Q: What does r²SCAN give for the gallium aluminum nitride GaAl₂N₃ [P3m1, No. 156] (+1.5% shear, axes [112̄0] and [11̄00]) (remark: doubtful)?
A: The direction-averaged hole mass m_h (harmonic mean) is 0.654 m₀.

Q: What does PBEsol give for the aluminum arsenide AlAs [P6₃mc, No. 186] (fixed AlP cell)?
A: The ⟨d_NN⟩ is 2.368 angstrom and the mean As-site bond distance (CN = 4) is 2.369 angstrom.

Task: estimate the optB88-vdW result for C40 MoSi₂.
Answer: lowest zone-center optical phonon frequency (negative if imaginary) 193.1 cm^-1

Q: What does r²SCAN give for HfTiSi2O8 [Pmmm] (-4.5% biaxial strain in the (010) plane, other dimensions held)?
A: The average electron effective mass is 0.73 m₀.

Q: What does PBE give for β-Ge₃N₄ (remark: without LO-TO splitting)?
A: The top zone-centre optical mode is 867 cm^-1.
In the lab, Ge3N4 (Fd-3m) shows a highest zone-centre phonon of 854 cm⁻¹ (polycrystal, Raman).

Q: What does PBEsol give for the Al-Co compound AlCo [Pm3̄m, No. 221] (fixed HfCo cell)?
A: The magnetization M is 0.1 μB per atom.

Q: What does PBE give for LuYAl2O6 [R32] (at 3 GPa)?
A: The calculated electronic band gap is 5.3 eV.

Task: estimate the PBE result for a sheet of CuSnO2 (+0.8% uniaxial strain in its plane, at right angles to a shortest lattice vector) (remark: doubtful).
Answer: average DOS within approximately ±0.2 eV of the Fermi level 0.238 states/eV per atom

Task: estimate the PBE result for the indium aluminum phosphide In₂AlP₃ [P3m1, No. 156] (under uniaxial strain of +0.8% in the [0001] direction).
Answer: a 4.093 angstrom, c-axis lattice parameter 10.14 angstrom, D_calc 3.947 g/cm3, ⟨d_NN⟩ 2.477 angstrom, shortest In–neighbor distance in the first coordination shell 2.541 angstrom and largest In–ligand distance in the first coordination shell 2.593 angstrom

Q: What does PBEsol give for the yttrium gallium aluminum nitride YGaAlN₃ [Imm2, No. 44]?
A: The direction-averaged hole mass m_h (harmonic mean) is 0.436 m₀.

Task: estimate the GLLB-SC result for the zirconium fluoride ZrF₄ [P2/c, No. 13] (remark: doubtful).
Answer: average electron effective mass 5.75 m₀

Task: estimate the r²SCAN result for the Hf-Ni-Sn compound HfNiSn [F4̄3m, No. 216] (fixed HfPdSn cell).
Answer: direction-averaged hole mass m_h (harmonic mean) 0.479 m₀ and largest atomic spin magnetic moment 0.000 μ_B

Task: estimate the LDA result for the calcium fluoride CaF₂ [Fm3̄m, No. 225] (+1% (111) biaxial strain, out-of-plane dimension fixed).
Answer: average electron effective mass 0.55 m₀

Task: estimate the MACE-MPA-0 (machine-learned potential) result for the strontium aluminum hafnium oxide SrAl₂HfO₆ [R32, No. 155].
Answer: cell volume per atom 11 A^3/atom

Task: estimate the PET-MAD-S 1.6 (machine-learned potential) result for the indium yttrium aluminum nitride In₂YAlN₄ [I4̄2m, No. 121].
Answer: lowest zone-center optical phonon frequency (negative if imaginary) 137.9 cm^-1

Q: What does SevenNet-0+D3(BJ) (machine-learned potential) give for MgCdSn2O6 [R3] (-1% biaxial strain in the (0001) plane)?
A: The cell volume per atom is 12 A^3/atom.